DFT results

ZrTaC2 [R-3m, #166]
functional: PET-OMAD-S (machine-learned potential)
lowest zone-center optical phonon frequency (negative if imaginary): 149.6 cm-1

ScSbTe3, sheet
functional: PBEsol+SOC
electron band mass: 0.79 m_0

scandium niobate [P-4m2, #115], in the YNbO4 lattice
functional: MACE-MPA-0 (machine-learned potential)
remark: without LO-TO splitting
ω_max(Γ): 557 cm-1

SbFeO3 [R3c, #161], ferromagnetic (0001) planes stacked antiferromagnetically
functional: PW91
remark: doubtful: it includes the strain energy of another functional's geometry
E − E_FM (reference started ferromagnetic): -566.0 meV per Fe atom

VZrS2Se2, ultrathin sheet
functional: PBE
density of electronic states g(E) within roughly 0.2 eV on either side of the Fermi level: 0.519 states/eV per atom
spin polarization near the Fermi level: 83.98 %
largest local magnetic moment (spin contribution): 1.233 μB

Ge2CO6 [C222]
functional: r2SCAN
calculated smallest valence-to-conduction band gap at the same k-point: 4.189 eV

rock-salt silicon carbide [Fm-3m, #225]
functional: PBEsol
density of electronic states g(E) within roughly 0.2 eV on either side of the Fermi level: 0.140 states/eV per atom

rutile-type silicon dioxide, at p = 12 GPa
functional: PBE
a-axis lattice constant: 4.164 angstrom
lattice constant c: 2.673 angstrom
density: 4.306 g cm⁻³
average nearest-neighbor distance: 1.761 angstrom
shortest Si nearest-neighbour distance: 1.761 angstrom
maximum first-shell bond length around silicon: 1.797 angstrom
measured: SiO2 (rutile type, P42/mnm) at ambient pressure: a = 4.18, c = 2.668 Å (single crystal, single-crystal XRD); SiO2 (stishovite, P42/mnm) at ambient pressure: density 4.291 g/cm³

Pb2HfSnO6 [P4/mmm]
functional: PBE
electron band mass: 0.31 m_0

Na2HCl [R-3m, #166]
functional: PET-MAD-S 1.6 (machine-learned potential)
Hill shear modulus: 13.83 GPa
aggregate Young's modulus Y (VRH): 34.40 GPa
single-crystal elastic constant C11: 41.34 GPa
single-crystal elastic constant C12: 16.43 GPa
single-crystal elastic constant C13: 10.84 GPa
single-crystal elastic constant C33: 42.75 GPa

Si2CGe [Cm, #8], under biaxial strain of -1% in the (001) plane
functional: rVV10
a-axis lattice constant: 14.81 angstrom
cell length b: 3.161 angstrom
lattice constant c: 6.434 angstrom
density: 3.168 g cm⁻³
average nearest-neighbor distance: 1.974 angstrom
shortest Si nearest-neighbour distance: 1.782 angstrom

In4YAl3N8 [Cm, #8]
functional: SCAN
volume per atom: 13.7 A^3/atom

Na2LiCo3O6 [C2/m, #12], under biaxial strain of -3% in the (001) plane
functional: PBE
volume per atom: 8.9 A^3/atom

NaMgAs [P63/mmc]
functional: PBE
bulk modulus: 27 GPa

zinc-blende AlAs [F-43m]
functional: PBEsol
calculated energy gap: 1.39 eV
measured: band gap 2.16 eV (298 K)

CsLiSO [P3m1, #156], in the RbLiSO lattice
functional: PBE
average nearest-neighbor distance: 2.113 angstrom
average distance from the Cs site to its first coordination shell: 3.130 angstrom